Computed values

W3MoO12 (I4mm), +1% biaxial strain in the (110) plane by evGW0@PBEsol => computed direct band gap 1.383 eV
rhombohedral Te₂Se (R3m, #160), +2.4% biaxial strain in the (0001) plane, other dimensions held by M05-2X => computed direct band gap 2.717 eV
SrHOF (P63mc), +4.5% shear strain between [1-100] and [11-20] by PBEsol => computed direct band gap 4.779 eV
monoclinic C₂₄H₁₆S₂ (P2₁/c, #14), at 2 GPa by rVV10 => computed direct band gap 1.659 eV
monoclinic In₄SiS₄ (Cc, #9), +1% uniaxial strain along [010] by HSE06 => computed direct band gap 1.014 eV
tetragonal Na₂SnCl₄I₂ (I4/mmm, #139) by HSE06 => computed direct band gap 2.779 eV, median optical transition energy E_med 8.629 eV
Ca8Sn3GeP8 (P1) by HSE06 => computed direct band gap 1.360 eV
rhombohedral KTlCa₂Br₆ (R3, #146) by sX-LDA => computed direct band gap 4.622 eV, median optical transition energy E_med 8.380 eV
tetragonal SnPb₄S₂Te₃ (I4mm, #107) by HSE06 => computed direct band gap 0.285 eV
X2-yttrium monosilicate, +1.5% biaxial strain in the (010) plane by LDA => computed direct band gap 4.702 eV; vs expt.: unstrained Y2SiO5 (C2/c): optical gap 6.69 eV (8 K)
rhombohedral C₄Cl₃CoO₄Ge (R3, #146), at 0.5 GPa by HSE06+D3(BJ) => computed direct band gap 4.664 eV
trigonal Zr₂Pt₂Se₇Te (P3m1, #156), +2.4% shear strain between [1-100] and [11-20] by GFN1-xTB (tight binding) (remark: doubtful: the gap is so narrow that the bands may be crossed or inverted) => computed direct band gap 0.086 eV
trigonal CsSnBiBr₆ (P312, #149) by HSE06 => computed direct band gap 3.376 eV
monoclinic YLuCl₂Br₄ (C2, #5), +1.5% biaxial strain in the (001) plane, other dimensions held by r2SCANh => computed direct band gap 5.467 eV
orthorhombic AgCNS, +3% biaxial strain in the (001) plane, other dimensions held by PBEsol+D3 => computed direct band gap 2.398 eV
Cs3RbSe2 (P-4m2) by PBEsol => computed direct band gap 1.820 eV